Simulation summary

Sc₃RhNi₂ (space group No. 123), (101)-oriented surface, 9.0 Å film / PET-OMat-S (machine-learned potential) / surface formation energy: 1.65 J m-2
Cs₃GaF₆ (space group No. 148) / GGA-PBEsol / atomic volume: 20.4 Å3/atom [experiment: Cs3GaF6 (Fm-3m): volume 21.08 Å³/atom (diffraction)]
Mn₃Pt (space group No. 221), (311)-oriented surface, 5.4 Å film / r²SCAN / density of states within about 0.2 eV of the Fermi energy: 0.602 states/eV per atom / spin polarisation near the Fermi level: -40.97 % / maximum site-projected spin moment: 4.396 Bohr magnetons
La2Pd4As3P (space group P-4m2), neutral Pd vacancy (site 2 of 3), 40-atom cell / optB88-vdW / density of states within about 0.4 eV of the Fermi energy: 0.375 states/eV per atom
Hf2TaSi2 (space group P4/mbm), (100) surface, 10.2 Å film / r2SCAN+rVV10 / density of states within about 0.2 eV of the Fermi energy: 0.661 states/eV per atom
Y₂Ni₃ (space group No. 64) / r2SCAN+rVV10 / atomic volume: 17.1 Å3/atom
WS₃ (space group No. 221) / PET-OMAD-S (machine-learned potential) / GH: 38.51 GPa / Hill Young's modulus EH: 102.4 GPa / elastic modulus C11: 226.1 GPa / elastic modulus C12: 37.02 GPa / elastic modulus C44: 18.94 GPa / Poisson's ratio from the Hill-averaged bulk and shear moduli: 0.329
Au₃Zn₁₃ (space group No. 38) / r²SCAN / unit-cell edge length a: 7.756 Å / b-axis length: 7.753 Å / unit-cell edge length c: 7.871 Å
Ta₂Co (space group No. 140) / GGA-PBEsol / atomic volume: 15.1 Å3/atom [experiment: volume 15.49 Å³/atom (diffraction)]
Ac2CoSnO6 (space group C2/m), Cu substituting for Co, 1 in 4 / mTASK (remark: not the ground state) / net μ_spin per cell: 10 Bohr magnetons / maximum site-projected spin moment: 2.757 Bohr magnetons
K₂SrZn₂S₄ (space group No. 12), (010)-oriented surface, 6.0 Å film / HSE06 / average nearest-neighbour interatomic distance: 2.518 Å / film thickness measured between the outermost atomic centers: 7.022 Å / minimum interatomic distance: 2.213 Å
Sc₂Au₂Zn₃, film, in (100) orientation,, about 9 Å thick (on the ordered crystal's own axes), with Ag for the outermost Au / GGA-PBEsol / average nearest-neighbour interatomic distance: 2.573 Å / out-of-plane distance between the outermost atoms: 6.859 Å / shortest interatomic distance between a substituted site and the remainder of the film: 2.569 Å
W₂N₃ (space group No. 8), Mn substituting for W (site 1 of 3), 1 in 12 / r2SCAN+rVV10 / energy of substitution: 1.86 eV
Ca₈Mg₂In (space group No. 44), (100)-oriented surface, 8.2 Å film / r²SCAN / surface formation energy: 0.56 J m-2
MgCdS₂ (space group No. 156), neutral Cd on the Mg site (site 2 of 2), 32-atom cell / HSE06 / calculated largest energy gap near the Fermi level: 2.849 eV / calculated energy separation between the highest filled and lowest empty states: 2.849 eV
Mg₃ZrCu₄ (space group No. 166), Sc substituting for Zr, 1 in 4 / BEEF-vdW (remark: doubtful: it includes the strain energy of another functional's geometry) / energy of substitution: -0.34 eV
AlGa₃Sb₂As₂ (space group No. 38) / GGA-PBEsol / highest Gamma-point phonon wavenumber of the calculated cell: 356.9 cm⁻¹ / energy of mixing ΔE_mix (reference states: Al₂SbAs and Ga₂SbAs, both in space group Cmmm): 4.448 meV atom⁻¹
Cu₃In (space group No. 139), Pd substituting for Cu (site 2 of 2), 1 in 24 / GGA-PBEsol / density of states within about 0.4 eV of the Fermi energy: 0.281 states/eV per atom
MgScCu₂ (space group No. 225), (110)-oriented surface, 6.7 Å film / GGA-PBEsol / density of states within about 0.2 eV of the Fermi energy: 0.716 states/eV per atom
Ti₃Bi (space group No. 223) / GGA-PBEsol / density of states within about 0.4 eV of the Fermi energy: 1.495 states/eV per atom
Zr₂Rh₁₂AlGa (space group No. 139) / OFR2 / density of states within about 0.4 eV of the Fermi energy: 0.866 states/eV per atom
Zr₃Ti₃Ge₂Si (space group No. 189) / PET-MAD-S 1.6 (machine-learned potential) / elastic modulus C44: 76.92 GPa / Poisson's ratio from the Hill-averaged bulk and shear moduli: 0.260 / polycrystalline P-wave velocity: 5.653 km s⁻¹ / aggregate shear-wave velocity VS: 3.220 km s⁻¹ / Debye temperature ΘD from the average sound velocity: 405.3 K
GaAs (space group P42/mnm), (100) surface, 13.8 Å film / GGA-PBEsol / CBM depth below vacuum: 4.17 eV [experiment: GaAs (F-43m): electron affinity 4 eV (single crystal, (100) face, photoemission yield spectroscopy)]
TiVGe (space group No. 139), (001)-oriented surface, 20.8 Å film / GGA-PBEsol / density of states within about 0.2 eV of the Fermi energy: 0.762 states/eV per atom